K3Ce(PO4)2 (P21/m): calculated and measured properties

Volume. Calculations give 14.5 Å³/atom with r²SCAN+U. Experiment gives 14.57 Å³/atom (diffraction).